DFT results

wurtzite indium monoarsenide (space group #186), +1% biaxial strain in the (0001) plane, other dimensions held by GFN1-xTB (tight binding) (remark: without LO-TO splitting) → highest Γ-point phonon frequency 225 cm-1; vs measured: InAs (P63mc): highest zone-centre phonon 217.2 cm⁻¹ (nanostructure, 78 K, Raman scattering)
HgZn3S4 (space group Pm), +3% biaxial strain in the (010) plane, other dimensions held by Stillinger-Weber (force field) (remark: without LO-TO splitting) → highest Γ-point phonon frequency 432 cm-1
MgCdTe2 (space group #122) by PBEsol (remark: without LO-TO splitting) → highest Γ-point phonon frequency 255 cm-1
GaAl2PAs2 (space group #119) by GFN1-xTB (tight binding) (remark: without LO-TO splitting) → highest Γ-point phonon frequency 389 cm-1